Computed values

Formula; Space group; experiment; Functional; Result
B1 CaSe; -; zone-centre LO phonon 220 cm⁻¹; r²SCAN0; "highest phonon at Γ with LO-TO splitting 271 cm⁻¹; LO phonon at Γ 271 cm⁻¹"
cubic Laves phase YAl2; -; C11 171 GPa; rVV10; "isotropic shear modulus 62.6 GPa; isotropic Young's modulus 150 GPa; isotropic Poisson's ratio 0.195; elastic constant C11 176 GPa; elastic constant C12 34.8 GPa; elastic constant C13 34.8 GPa"
monoclinic TlGaSe2; -; a = 10.772, b = 10.771, c = 15.636 Å (monoclinic layered, literature crystal structure, on the paper's own axes); optB88-vdW; "lattice constant a 10.902 Å; lattice constant b 10.904 Å; lattice constant c 15.822 Å; cell angle β 102.13 degrees"
RbInS2; C2/c, monoclinic; -; vdW-DF-cx; theoretical least direct gap 2.19 eV